Calculated properties

When BiZnTi6 (#200) is calculated with r2SCAN meta-GGA, the volume per atom is 18 Å3/atom. When ZrHf12N7 (#148) is calculated with r2SCAN meta-GGA, the volume per atom is 15 Å3/atom. We ran r2SCAN meta-GGA on ZnGe2F6 (#15) and found that its volume per atom is 15 Å3/atom. We ran r²SCAN+rVV10 on SnSrTe2 (#14) and found that its volume per atom is 36 Å3/atom. Measurements on W2Li2O7 (P-1) find a volume of 12.26 Å³/atom (diffraction). When W2Li2O7 (#2) is calculated with r2SCAN meta-GGA, the volume per atom is 12 Å3/atom. When C11H21N2O5P (#4) is calculated with r²SCAN+rVV10, the volume per atom is 8 Å3/atom. When Y4Pd3Ga16 (P4/mmm) is calculated with r2SCAN meta-GGA, the volume per atom is 18 Å3/atom. When MoCs2Br2F4 (#139) is calculated with r²SCAN+U+rVV10, the volume per atom is 25 Å3/atom.